Calculated properties

With GFN1-xTB (tight binding), we obtain for In5As4Sb (R3m) (under 1.5 GPa) an atomic volume of 28.6 Å³/atom.
Calculations on La2Rh6BC (Fm-3m) with MACE-MPA-0 (machine-learned potential) yield an atomic volume of 15.5 Å³/atom.
Calculations on BaAg3In (I4mm) with PET-MAD-S 1.6 (machine-learned potential) yield an atomic volume of 26.2 Å³/atom.
Calculations on ZnAl2SnN4 (I-4) with GGA-PBEsol yield an atomic volume of 11.8 Å³/atom.
With LDA, we obtain for ZnSnS3 (R-3) an atomic volume of 20.1 Å³/atom.
With GGA-PBEsol, we obtain for Sr2InSi (Amm2) an atomic volume of 30.9 Å³/atom.
With SOGGA, we obtain for Ba2Rh4Ge2AsP (Amm2) an atomic volume of 20.2 Å³/atom.
Calculations on MgBeZn2Se4 (R3m) with HSE yield an atomic volume of 22.4 Å³/atom.
Calculations on hexagonal lanthanum(III) oxide (P-3m1) (uniaxially strained by -1.5% along [1-100]) with mBEEF yield an atomic volume of 16.4 Å³/atom. As measured, unstrained La2O3 (Ia-3) has a volume of 18.62 Å³/atom (diffraction).
Calculations on CuCd2InSe4 (Cm) (+2% biaxial strain in the (010) plane) with GGA-PBEsol yield an atomic volume of 26.5 Å³/atom.
With optB88-vdW, we obtain for scandium monoselenide (P-6m2) an atomic volume of 20.9 Å³/atom. Experimentally, ScSe (Fm-3m) has a volume of 20.09 Å³/atom (diffraction).
Calculations on CaTiPt2In (I-4m2) with OFR2 yield an atomic volume of 20.4 Å³/atom.
With GGA-PBEsol, we obtain for CaSnO3 (R-3) an atomic volume of 13.3 Å³/atom. When it is measured, the volume is 13.29 Å³/atom (diffraction).
Calculations on CsKHgSe2 (I-4m2) with PET-OMat-S+D3(BJ) (machine-learned potential) yield an atomic volume of 33.6 Å³/atom.
With r²SCAN, we obtain for antiperovskite Mg3NBi (under 15 GPa) an atomic volume of 14.7 Å³/atom.
With r2SCAN+SOC, we obtain for YPd2Al3 (P6/mmm) an atomic volume of 17.4 Å³/atom.
Calculations on D022 TaNi3 (ε_biax = -1.2% in the (100) plane) with GGA-PBEsol yield an atomic volume of 11.8 Å³/atom. Experiment gives unstrained TaNi3 (I4/mmm) a volume of 12.26 Å³/atom (diffraction).
Calculations on Mo2Cr3Fe (R-3m) (uniaxially strained by +3% along [11-20]) with r²SCAN yield an atomic volume of 12.7 Å³/atom.
With WC, we obtain for La2NiSi3 (Pmm2) an atomic volume of 20.5 Å³/atom.
Calculations on δ3-molybdenum mononitride with r²SCAN yield an atomic volume of 10.0 Å³/atom. Experimentally, it has a volume of 10.01 Å³/atom (diffraction).
Calculations on Ag5F4Br (I4/m) with GGA-PBEsol yield an atomic volume of 15.7 Å³/atom.
Calculations on AlGa3S2Se4 (Cm) with PET-MAD-S 1.6 (machine-learned potential) yield an atomic volume of 27.5 Å³/atom.
With HSE, we obtain for Hf2ZrC (C2/m) an atomic volume of 18.6 Å³/atom.
Calculations on calcium nickel nitride (P42/mmc) with GGA-PBEsol yield an atomic volume of 14.3 Å³/atom. When it is measured, the volume is 14.98 Å³/atom (diffraction).